ReO3-type MoO₃ (Pm-3m); PET-OMAD-S (machine-learned potential) (remark: without LO-TO splitting); highest zone-center phonon 547 cm-1 [measured: MoO3 (Pnma): highest zone-centre phonon 1004 cm⁻¹ (298 K, b_u Mo-O stretch, infrared)]
Ga₃PAs₂ (P3m1); GGA-PBE; bulk modulus 67 GPa
NbWO5 (Amm2); PET-OMat-S (machine-learned potential); highest zone-centre vibration of the computed cell 840.4 cm⁻¹
ordered AlP₀.₂₅As₀.₇₅ (Pmm2); MACE-MPA-0+D3(BJ) (machine-learned potential); formation energy -0.5 eV/atom
ordered Sn₀.₅Ge₀.₅P (I-42d); GGA-PBE; volume 24 Å³/atom
K2CdZnAs2 (P-6m2); LDA; lowest optical phonon at the zone centre (negative if imaginary) 13.22 cm⁻¹
TiRh (P4/mmm), +2.4% biaxial strain in the (001) plane; GGA-PBE (remark: doubtful); energy relative to the unstrained cell 6.887 meV/atom
PbSe, 2D sheet; GGA-PBEsol; electron affinity 3.3 eV
ordered NiGe₀.₅Si₀.₅ (P2₁); PBE+rVV10L (remark: doubtful: it includes the strain energy of another functional's geometry); formation energy -0.3 eV/atom
MoCu2Al (F-43m); EAM (force field); shear modulus (Hill average) 20.72 GPa; Young's modulus (Hill average) 58.26 GPa; elastic constant C11 106.2 GPa; elastic constant C12 101.3 GPa; elastic constant C44 57.88 GPa; Poisson's ratio (Hill average) 0.406
Sc₃C₂Br (P-3m1); HSE; computed smallest direct gap 1.378 eV
MgGeN₂ (R3m); GGA-PBE; lowest optical phonon at the zone centre (negative if imaginary) 154.0 cm⁻¹
La2YScO6 (P3m1); r²SCAN; volume 14 Å³/atom
rhombohedral LaAlO₃ (R-3c), +3% biaxial strain in the (11-20) plane, other dimensions held; GGA-PBEsol; lowest optical phonon at the zone centre (negative if imaginary) -58.80 cm⁻¹; mean electronic relative permittivity 4.741; long-wavelength refractive index (mean over directions) 2.178 [measured: unstrained LaAlO3 (R-3c): refractive index 2 (single crystal, at 611 nm); unstrained LaAlO3 (perovskite, R-3c): electronic permittivity 4.51 (single crystal, FTIR reflectivity with factorized TO-LO fit)]
LiBiO₃ (R-3c); HSE06@PBE; computed band gap 1.7 eV [measured: LiBiO3 (Pccn): optical gap 1.8 eV (diffuse reflectance)]
Ge4SSe3 (Pm), -1% uniaxial strain along [001]; rev-vdW-DF2; electron effective mass 0.23 m_e
Ga₂S₂Te (I4₁md); GGA-PBEsol; lattice constant a 7.057 Å; lattice constant c 10.09 Å; density 4.378 g/cm³; mean distance to the nearest neighbour 2.344 Å; shortest distance from S to its first shell of neighbours 2.289 Å; longest distance from S to its first shell of neighbours 2.341 Å
Pd₂CuSn (P3m1); GGA-PBE; density 9.632 g/cm³; mean distance to the nearest neighbour 2.665 Å; lattice constant a 3.089 Å; lattice constant c 8.241 Å; mean distance from the Pd site to its 12 nearest neighbours 2.917 Å [measured: Pd2CuSn (cabriite, Pmmm): density 11.1 g/cm³]
NbSbBr (R3m); optB88-vdW; lowest optical phonon at the zone centre (negative if imaginary) 52.79 cm⁻¹
HfGeO₄ (P-4m2); GGA-PBEsol; electron effective mass 0.25 m_e
cinnabar-type HgSe (P3221); HSE; computed smallest direct gap 1.276 eV [measured: HgSe (F-43m): band gap 0.0 eV (zero-gap material)]
B₂Te₅ (I4/m); LDA; hole mass (harmonic mean over directions) 0.292 m_e; shear modulus (Hill average) 27.10 GPa; Young's modulus (Hill average) 63.14 GPa; elastic constant C11 64.86 GPa; elastic constant C12 -1.79 GPa
L12 Mg₃Sn; MACE-MPA-0 (machine-learned potential); lowest optical phonon at the zone centre (negative if imaginary) 119.0 cm⁻¹
ordered Sn₀.₂₅Ge₀.₅Si₀.₂₅O₂ (Immm); HSE06@PBE; computed band gap 3.4 eV